Calculated properties

Compound	Symmetry	System	experiment	Method	Result
molybdenum monocarbide	Immm, no. 71	(001) slab, sites: 1	-	RPA, on RPBE's structures	E_ads^RPA(H2O) -0.08 eV; E_ads^RPA(NH3) -0.74 eV; random-phase approximation (RPA) relative adsorption energy ΔEad(H2O) − ΔEad(NH3) 0.66 eV
O18Sr17	P-6m2, no. 187	-	-	HSE06	computed band-gap energy 3.38 eV
CaTe	F-43m	-	CaTe (Fm-3m): volume 31.93 Å³/atom (diffraction)	r2SCAN+rVV10	average volume per atom 43.7 Å³/atom
AgCu2O4	C2/m	-	-	r2SCANh	computed band-gap energy 0.00 eV